## CsCl-type ruthenium monosilicide, ε_[111] = -2.4%, uniaxial
LDA results
calculated band gap: 0.00 eV
expt.: unstrained RuSi (P213): band gap = 0.31 eV (activated resistivity)

## SrAlInSnO6 (space group R3, rhombohedral)
GW (G0W0@r2SCAN) results
calculated band gap: 4.06 eV

## dialuminum trisulfide (space group C2/m, monoclinic), using the Ga2S3 cell parameters
HSE06+D3(BJ) results
calculated band gap: 3.19 eV
expt.: unstrained Al2S3 (P61): band gap = 4.1 eV

## Ga7P3As2Sb2 (space group R3m)
HSE06 results
calculated band gap: 0.29 eV

## GaAl5P5As (space group Cm, monoclinic), -2% isotropic strain within the (001) plane
HISS results
calculated band gap: 2.19 eV

## dipotassium hexafluoronickelate (space group Fm-3m, cubic)
TPSS results
calculated band gap: 2.01 eV

## layered lithium niobite, ε_[11-20] = -3%, uniaxial
LDA results
calculated band gap: 1.45 eV

## barium diazenide (space group I4/mmm, tetragonal)
r2SCAN results
calculated band gap: 0.00 eV

## FeSi2 (space group P4/mmm), -1% uniaxial strain along [001]
LDA results
calculated band gap: 0.00 eV
expt.: unstrained FeSi2 (β, Cmce): band gap = 0.85 eV (direct)

## KNaCdSe2 (space group I-4m2), on the lattice of KNaCdTe2
DD-r2SCANH+SOC results
calculated band gap: 2.51 eV

## CaIn2PbI5Br (space group P1)
HSE06 results
calculated band gap: 3.25 eV

## TiGaSb (space group P4/nmm, tetragonal)
WC results
calculated band gap: 0.00 eV

## Cu3Si2 (space group R-3m), +1.12% shear strain between [0001] and [1-100]
optB88-vdW results
calculated band gap: 0.00 eV

## FrRuF6 (space group R-3m, rhombohedral)
HSE03 results
calculated band gap: 3.52 eV

## IrRhAl2 (space group Cmme, orthorhombic)
HSE06 results
calculated band gap: 0.00 eV

## LuYBi2 (space group C2/m, monoclinic)
PBEsol results
calculated band gap: 0.00 eV

## CdPbSSe (space group R3m, rhombohedral)
PBEsol results
calculated band gap: 0.89 eV

## TiMo2AlN4 (space group P3m1, trigonal)
HSE06 results
calculated band gap: 0.00 eV

## zinc-blende MgSe (space group F-43m), +3% biaxial strain in the (001) plane
HSE06 results
calculated band gap: 3.41 eV
expt.: unstrained MgSe (zinc blende, F-43m): band gap = 4.05 eV (300 K)

## ordered SrS0.5Se0.5 (space group R-3m, rhombohedral)
LDA results
calculated band gap: 2.12 eV

## A15 Nb3Sb, -1.2% isotropic strain within the (110) plane
HSE06 results
calculated band gap: 0.00 eV
expt.: unstrained Nb3Sb (A15, Pm-3n): band gap = 0 eV (a metal, no gap)

## cubic zinc monoselenide, ε_[110] = +2.25%, uniaxial
DD-RSH-CAM results
calculated band gap: 2.87 eV
expt.: unstrained ZnSe (sphalerite, F-43m): band gap = 2.58 eV (at Γ)

## BaSnO3 (space group Cmcm)
GW (G0W0@PBEsol) results
calculated band gap: 3.46 eV
expt.: BaSnO3 (cubic perovskite, Pm-3m): band gap = 2.99 eV (single crystal, 297 K, indirect, optical transmission)

## Al5GaTe6 (space group Cm, monoclinic)
r2SCAN+D3(BJ) results
calculated band gap: 1.71 eV